Computed values

Ni3TeO6 (R3) by optB88-vdW -> spin magnetic moment μS on the nickel atom 1.48 Bohr magnetons; vs measured: ordered moment 1.93 μB (for Ni, taken as equal on the three Ni sites, at 1.5 K, by neutron diffraction, on a powder)
α-AlO2H by PBE+D3 -> volume per atom 7.4 Å³/atom; vs measured: volume 7.38 Å³/atom (diffraction)
Tl3AsSe3 (R3m) by r²SCAN0 -> formation energy -0.42 eV/atom
V2CaO6 (C2/m) by PBE0 (remark: it relaxed far from the starting structure) -> volume per atom 15.1 Å³/atom
ordered Ba0.6Sr0.4TiO3 (C2/m) by B3LYP -> formation energy -3.38 eV/atom
CdCl2-type NiI2 (R-3m) by HSE06, corrected for spin-orbit coupling -> calculated band-gap energy 2.14 eV; vs measured: optical gap 1.25 eV (charge-transfer gap)
pyrite-type RhSe2 by r²SCAN+D3 -> spin magnetic moment μS on the rhodium atom 0.00 Bohr magnetons
V5Ge3 (I4/mcm) by AM05 -> a 9.458 angstrom, lattice constant c 4.772 angstrom; vs measured: a = 9.55, c = 4.83 Å (W5Si3 type)
K2B4O7 (P-1) by rev-vdW-DF2 -> calculated band-gap energy 4.79 eV
NbS2Cl2 (C2/m), on the r2SCAN+rVV10 structure by DD-RSH-CAM with spin-orbit coupling -> calculated Eg (direct) 3.05 eV
tetragonal BiOI (P4/nmm) by LAK -> calculated band-gap energy 1.86 eV; vs measured: band gap 1.83 eV (tetragonal, powder, UV-vis diffuse reflectance)
α-CuSCN, r²SCAN-relaxed geometry by CAM-B3LYP -> calculated band-gap energy 6.60 eV; vs measured: CuSCN (phase not stated): band gap 3.5 eV
NiGd (Cmcm) by PET-OMATPES (a learned potential that was trained on r²SCAN), at its own relaxed structure and not DFT's -> formation energy -0.30 eV/atom; vs measured: formation enthalpy -60.6 kJ/mol (powder, direct synthesis calorimetry)
TiCu2Rb2S4 (P42/mcm) by PBE0 -> a 5.646 angstrom, lattice constant c 13.312 angstrom; vs measured: a = 5.605, c = 13.154 Å (153 K, X-ray diffraction)
inverse spinel TiFe2O4 (Imma) by r²SCANh -> a 5.833 angstrom, b 5.939 angstrom, lattice constant c 8.837 angstrom
cotunnite-type CaH2 (Pnma) by revPBE -> a 5.974 angstrom, b 3.612 angstrom, lattice constant c 6.832 angstrom; vs measured: a = 5.97, b = 3.602, c = 6.834 Å (150 K, diffraction, on the paper's own axes)